ordered Sn0.25Si0.75 in P-6m2, lattice fixed to that of GeSi3 by r²SCAN -> mean nearest-neighbor separation 2.326 Å, average distance from the Sn site to its 4 nearest neighbors 2.456 Å
GaAl2As3 in I-4m2, +1.2% biaxial strain in the (110) plane by HSE12 -> theoretical minimum direct energy gap 2.343 eV
LaCuSnS3 in P21/m by GGA-PBEsol -> theoretical bandgap energy 1.20 eV
Y4NS3 in Cmmm by HSE -> softest optical mode frequency at q = 0 (negative if unstable) 112.5 cm⁻¹
InAl3P4 in I4/mmm, on the lattice of InAl3As4 by r²SCAN -> mean density of states in a window of roughly ±0.2 eV centred on EF 0.480 states/eV per atom
half-Heusler SnPtZr by DSH -> theoretical minimum direct energy gap 1.798 eV
In3CuSb2Te2 in P-4m2, -1% [100] uniaxial strain by PET-OMAD-S (machine-learned potential) (remark: without LO-TO splitting) -> top zone-centre optical mode 183 cm⁻¹
Ir3W in Pm-3m by BLYP -> cell volume per atom 15.4 A^3/atom [experimental value: Ir3W (P63/mmc): volume 14.35 Å³/atom (diffraction)]
Ag2Cs3Cl2Br3 in I4/mmm, -1% [110] uniaxial strain by GGA-PBEsol -> theoretical bandgap energy 2.10 eV
Al4SrO7 in C2/c, +2% [010] uniaxial strain by SevenNet-0 (machine-learned potential) -> cell volume per atom 13.6 A^3/atom [experimental value: unstrained Al4SrO7 (C2/c): volume 13.03 Å³/atom (diffraction)]
IrTaSi2 in Pmc21 by PET-OMat-S (machine-learned potential) -> bulk modulus B 192 GPa
In5N4As in I-4m2 by GGA-PBEsol -> bulk modulus B 111 GPa